DFT results

According to DFT-HSE06, the (10-10) surface of NbAu2 [P6/mmm] (8.0 Å film) (remark: doubtful: it includes the strain energy of another functional's geometry) has a surface energy σ of 2.09 J m-2.

According to DFT-PBEsol, the tetragonal Mo2WTa3 (101) surface [P4/mmm, #123] (12.1 Å film) has a workfunction of 3.94 eV.

At the DFT (LDA) level, triclinic Mg6S4TeSe [P1, #1] (remark: doubtful) shows a reciprocal of the direction-averaged inverse hole effective mass of 0.620 m0.

According to r2SCAN+D3(BJ), the trigonal Cu4Ag5 (10-10) surface [P31m, #157] (16.5 Å film) has a density of states within about 0.2 eV of the Fermi energy of 0.265 states/eV per atom.

At the DFT-PBEsol level, neutral Va_O in orthorhombic AlZr3O [Cmcm, #63] (30-atom cell) shows a density of states within about 0.4 eV of the Fermi energy of 0.718 states/eV per atom.

At the mBEEF level, the tetragonal ordered In0.2Ga0.8P (100) surface [I-4m2, #119] (7.8 Å film) shows a CBM depth below vacuum of 4.11 eV.

According to r2SCANh, monoclinic AlGa4InSb6 [P2, #3] has a calculated largest gap near E_F of 0.961 eV and a calculated ε(lowest unoccupied) − ε(highest occupied) of 0.961 eV.

According to DFT-PBEsol, the orthorhombic InZnZr2 (110) surface [Pmmm, #47] (7.4 Å film) has a workfunction of 4.16 eV.

According to DFT-r2SCAN, Ba_Sc in AlB2-type ScB2 (1 in 8) has a ΔE_sub of 7.47 eV.

According to rev-vdW-DF2, the (10-10) surface of MgY2Rh3 [P-3m1] (12.1 Å film) has a workfunction of 3.79 eV.

According to DFT (LDA), a two-dimensional crystal of rhombohedral ZrSHBr [R3m, #160] (1 layer) (remark: doubtful) has an ionisation energy of 6.83 eV.

At the r2SCAN+SOC level, Cu substituting for Au in PdAuAg6 [P-6m2] (1 in 6) shows a ΔE_sub of 0.60 eV.

At the PBEsol+D3(BJ) level, rhombohedral SrS2O6 [R3, #146] shows a calculated E_g (direct) of 5.900 eV.

According to DFT (LDA), a neutral Ca-on-Sr antisite in SrCaPt [F-43m] (48-atom cell) has a calculated ε(lowest unoccupied) − ε(highest occupied) of 0.000 eV.

At the vdW-DF-cx level, Lu substituting for Zr in ZrS3 [P21/m] (1 in 8) shows a calculated largest gap near E_F of 0.945 eV and a calculated ε(lowest unoccupied) − ε(highest occupied) of 0.000 eV. Experiment gives undoped ZrS3 (P21/m) a band gap of 2.0 eV (roughly, at an unstated temperature).

At the DFT-r2SCAN level, neutral O_i in tetragonal Ga2AgSe4 [P-42m, #111] (28-atom cell, from the pure elements) shows a ΔE_f of -0.82 eV.

According to WC, a neutral Ga interstitial in La2Pt3NiGa4 [P-4m2] (30-atom cell) has a density of states within about 0.4 eV of the Fermi energy of 0.601 states/eV per atom.

At the DFT-r2SCAN level, Cu2Au2InSb [Imm2] shows a mean interatomic distance between gold and its 6 nearest neighbouring atoms of 2.698 angstrom.

At the SG4 level, the orthorhombic Ni2LaGeN (100) surface [Cmcm, #63] (5.5 Å film) (remark: doubtful: it includes the strain energy of another functional's geometry) shows a surface energy σ of 1.81 J m-2.

According to DFT-r2SCAN, tetragonal SnGeSi5C [I-4, #82] has a c33 of 166.5 GPa, a c44 of 92.21 GPa, a mixing energy relative to Ge2Si5C and Sn2Si5C in the I-4 structure of -15.38 meV atom⁻¹, a ν_VRH of 0.209, a polycrystalline longitudinal sound velocity of 7.264 km/s and a polycrystalline transverse sound velocity of 4.404 km/s.

According to MVS, cubic ordered CsCl0.75Br0.25 [Pm-3m, #221] has a calculated largest gap near E_F of 5.886 eV and a calculated ε(lowest unoccupied) − ε(highest occupied) of 5.886 eV.

According to HSEsol, a two-dimensional crystal of monoclinic BiSb5SeTe8 [Cm, #8] (2 layers) (remark: doubtful) has an ionisation energy of 5.03 eV.

According to r2SCAN+SOC, Al_Ga in trigonal Ga3In2NiY3 [P31m, #157] (1 in 9) has a density of states within about 0.4 eV of the Fermi energy of 0.363 states/eV per atom.

At the DFT-r2SCAN level, Al_Zn (site 3 of 4) in orthorhombic ordered ZnS0.5Se0.5 [Pmc21, #26] (1 in 16) shows a ΔE_sub of 1.35 eV.

At the DFT-PBEsol level, K2NiF6 [Fm-3m] shows a V/N of 14.6 A^3/atom.

According to AM05, the monoclinic MoNbTaP3 (010) surface [Cm, #8] (8.2 Å film) (remark: doubtful: it includes the strain energy of another functional's geometry) has a surface energy σ of 2.72 J m-2.

At the DFT-r2SCAN level, the cubic AlW4Se8 (001) surface [F-43m, #216] (15.2 Å film) shows a density of states within about 0.2 eV of the Fermi energy of 0.455 states/eV per atom.

According to DFT-PBEsol, neutral Va_C (site 1 of 2) in trigonal NbTi5C2N4 [P3m1, #156] (48-atom cell) has a density of states within about 0.4 eV of the Fermi energy of 0.360 states/eV per atom.

According to DFT-HSE06, a (110) slab of AlCu4 (about 12 Å thick ({210} on the underlying cubic axes), with Pt for the outermost Cu) has a calculated energy gap of 0.00 eV.

According to AM05, tetragonal SnHgNa2Se4 [I-4, #82] (remark: doubtful: it includes the strain energy of another functional's geometry) has a formation energy per atom of -0.68 eV per atom.

At the WC level, trigonal Fe2NbBa3O9 [P-3m1, #164] shows a density of states within about 0.4 eV of the Fermi energy of 0.232 states/eV per atom, a spin polarisation near the Fermi level of -35.12 % and a largest local magnetic moment (spin contribution) of 3.289 μ_B.

According to PET-MAD-S 1.6 (machine-learned potential), a neutral Se-on-S antisite (site 2 of 2) in Zn8S4Se3Te [Pmm2] (32-atom cell, from the pure elements) has a ΔE_f of 0.25 eV.